First-principles data

## molybdenum rhenium sulfide Mo3ReS8 (space group Pm)
PET-OMat-S (machine-learned potential) results
remark: doubtful: it includes the strain energy of another functional's geometry
formation energy per atom: -0.74 eV/atom

## diamond cubic elemental silicon, (001) surface plane, hydrogen-terminated film, 4.1 Å thick
AM05 results
EA: 3.41 eV

## Si2CN4 (space group Aea2), neutral H interstitial, 28-atom cell
DFT-PBE results
maximum change in position of a host atom: 0.263 Å

## potassium scandium oxide KScO2 (space group R-3m)
MACE-MPA-0 (machine-learned potential) results
mean atomic volume: 14.1 Å3/atom

## Ni2Al3In3 (space group P2/m)
WC results
remark: doubtful: it includes the strain energy of another functional's geometry
enthalpy of mixing ΔH_mix from the R-3m end members NiAl3 and NiIn3: 97.12 meV per atom

## zinc-blende indium(III) antimonide, (110) surface plane, 13.8 Å slab
WC results
EA: 3.85 eV
experiment: electron affinity = 4.59 eV (single crystal, (110) face, photoelectric threshold minus gap)

## hafnium zirconate (HfZrO4) (space group Pmmn)
DFT-PBE results
formation energy per atom: -3.42 eV/atom

## Mg-Zr-Ni-In compound MgZrNi2In (space group Cmmm)
PET-OMat-S (machine-learned potential) results
compression modulus: 99 GPa

## 3R-gallium(II) selenide, -1.5% biaxial strain in the (0001) plane
DFT (LDA) results
calculated largest E_g near the Fermi energy: 0.953 eV
calculated E_LUMO − E_HOMO: 0.953 eV
experiment: unstrained GaSe (R3m): band gap = 2.0 eV

## Hf-Sn compound HfSn (space group P2_13), (001) surface plane, 8.4 Å slab
DFT-PBE results
remark: doubtful: it includes the strain energy of another functional's geometry
surface energy: 1.18 J m⁻²

## tetragonal zirconium oxide sulfide, (100) surface plane, 9.0 Å slab
DFT (LDA) results
remark: doubtful: it includes the strain energy of another functional's geometry
surface energy: 1.50 J m⁻²

## InGaSSe (space group P3m1), sheet, 4 layers
HSE06@PBE results
calculated smallest direct gap: 1.533 eV

## WMoS4 (space group P-3m1), neutral S-on-W antisite, 48-atom cell, from the pure elements
PET-OMAD-S+D3(BJ) (machine-learned potential) results
defect formation energy: 5.31 eV

## Pt-Zn-Sn compound PtZnSn2 (space group P-3m1), (10-10) surface plane, 15.2 Å slab
DFT-PBE results
E_vac − E_F: 4.25 eV

## Ti3Ni (space group Pm-3m)
DFT-PBE results
mean atomic volume: 15.2 Å3/atom

## alpha-quartz silicon dioxide, nitrogen substituting for oxygen (NO), 1 of 18 replaced
DFT-PBEsol results
a: 4.987 Å
c-axis lattice parameter: 5.459 Å
mean dopant-site bond length (CN = 2): 1.707 Å
relative variation of the volume per atom: 0.648 %

## Na4O8SSe (space group F222)
MACE-MPA-0 (machine-learned potential) results
compression modulus: 38 GPa

## alpha-germanium(II) sulfide, two-dimensional structure, 3-layer
PBE0@PBE results
calculated smallest direct gap: 2.652 eV
experiment: bulk GeS (Pnma): smallest direct gap = 1.7 eV (single crystal, 20 K, photoreflectance)

## Mg6Zn2BN (space group P4/mmm), neutral B vacancy, 40-atom cell
DFT-PBE results
density of states within about 0.4 eV of the Fermi energy: 0.355 states/eV per atom

## Heusler InMnNi2
DFT-PBEsol results
a: 5.957 Å
experiment: a = 6.071 Å (L2_1, X-ray diffraction)

## rock-salt LiCl (space group Fm-3m), (110) surface, 3.6 Å film
HSE06@PBE results
calculated smallest direct gap: 6.461 eV
experiment: bulk LiCl (NaCl structure, Fm-3m): band gap = 9.4 eV

## hafnium vanadium oxide HfVO4, two-dimensional structure
RPBE results
remark: doubtful
density of states within about 0.4 eV of the Fermi energy: 0.428 states/eV per atom
spin polarisation in the vicinity of the Fermi level: 99.66 %

## WRe2S6, sheet
DFT (LDA) results
E_vac − E_F: 4.17 eV

## AsB2N (space group P-4m2)
DFT-HSE06 results
calculated bandgap energy: 0.78 eV